Calculated properties

Crystal; Symmetry; System; lab value; Method; Result
NiPdTi₂Si₄; No. 6; -; -; PBEsol; formation energy from the elements -0.51 eV atom⁻¹
alpha-TiNBr; No. 59; -; -; vdW-DF-C09; calculated min. direct gap 0.544 eV
Al₆Ti₅Rh; No. 123; -; -; r2SCAN; DOS near EF (about ±0.4 eV) 0.726 states/eV per atom
SnGeSi; No. 156; -; -; PBE; average volume per atom 26.9 Å³/atom
Al₂TeSe; No. 160; -; -; LDA; lowest zone-center optical phonon frequency (negative if imaginary) 55.66 cm⁻¹
γ-CuI; -; -; volume = 27.74 Å³/atom (diffraction); GFN1-xTB (tight binding); average volume per atom 29.7 Å³/atom
Ag₃Li₂; No. 139; ε_biax = +0.8% in the (001) plane; -; PBEsol; "E_strained − E_unstrained 0.292 meV atom⁻¹; average of the two in-plane principal stresses (tension taken as positive) 0.482 GPa"
Hf3ZrO8; P-4m2; on the lattice of Hf3TiO8; -; r2SCAN; calculated min. direct gap 5.010 eV